Q: What does LDA give for Pd4AuCuSn2 (Amm2)?
A: The D(E) averaged from about 0.2 eV below to about 0.2 eV above EF is 0.422 states/eV per atom.

Q: What does PBEsol give for Ga4InAl2N7 (R3m)?
A: The enthalpy of formation is -0.40 eV/atom.

Task: estimate the PBEsol result for W3Mo (Cmmm).
Answer: D(E) averaged from about 0.2 eV below to about 0.2 eV above EF 0.508 states/eV per atom and mean Fermi velocity ⟨vF⟩ 7.355 10⁵ m/s

Q: What does r²SCAN give for stannite-type Cu2ZnGeSe4 (-2.4% axial strain in the [100] direction)?
A: The volume per atom is 21.6 Å³ per atom.
When unstrained Cu2ZnGeSe4 (I-42m) is measured, the volume is 21.73 Å³/atom (diffraction).